Simulation summary

crystal; symmetry; theory; formation enthalpy [eV atom⁻¹]; measured
Ge2SnY; P4/mmm; DFT (r2SCAN); -0.35; -
FeO8OsSr4; Cmmm; r²SCAN+U; -2.54; -
CaIrZn3; Cmcm; DFT (r2SCAN); -0.30; -
KCdB3O6; C2/c; DFT (r2SCAN); -2.34; -
AmO6Ra2W; Fm-3m; r²SCAN+U; -2.90; -
Ag2Sn3Y2; Cmcm; DFT (r2SCAN); -0.51; -
CoMn2O4Si; Cm; r²SCAN+U; -1.84; -
Zr4CoZn3; P4/mmm; DFT (r2SCAN); -0.31; -
Br3InKLi; P21/m; r²SCAN+rVV10; -1.44; -
Ge3Ir4TiY2; P-4m2; DFT (r2SCAN); -0.91; -
HfTiMoAl; F-43m; DFT (r2SCAN); -0.28; -
BaIn2PtZn; P4/nmm; DFT (r2SCAN); -0.61; -
C22H12S2; P1; r²SCAN+rVV10; 0.05; -
MgRuSc; Cmcm; DFT (r2SCAN); -0.34; -
Al3PdSr2; P63/mmc; DFT (r2SCAN); -0.47; -
MgMn4S8; R-3m; DFT (r2SCAN); -0.94; -
strontium disilicide; P4332; DFT (r2SCAN); -0.42; SrSi2 (I41/amd): formation enthalpy = -120.9 kJ/mol (298 K, Knudsen effusion mass spectrometry and weight loss)
IOPa; C2/m; r²SCAN+rVV10; -2.44; -
HfCoSi; Cmcm; DFT (r2SCAN); -0.76; -
ytterbium dodecaboride; Fm-3m; DFT (r2SCAN); -0.23; -
AsRh4Sn3; Pm; DFT (r2SCAN); -0.50; -
Fe5GdP3; Pnma; DFT (r2SCAN); -0.60; -
TiPdAu6; C2/m; DFT (r2SCAN); -0.21; -
NaNdP2S6; P-1; DFT (r2SCAN); -1.10; -
Nb2PtS2Se4; C2/m; r²SCAN+rVV10; -0.87; -
Cl4F2Os; P-1; r²SCAN+rVV10; -1.02; -
AsKSe3Tl; Pmmn; r²SCAN+rVV10; -0.56; -
C2ISr2; P-1; r²SCAN+rVV10; -0.73; -
Cl6CrHgK; P-31c; r²SCAN+U+rVV10; -1.37; -
B2BaBe2F2MgO6; P-3c1; DFT (r2SCAN); -3.17; -
BaAg2Au9; R-3m; DFT (r2SCAN); -0.23; -
LaCo2In9; P6/mmm; DFT (r2SCAN); -0.12; -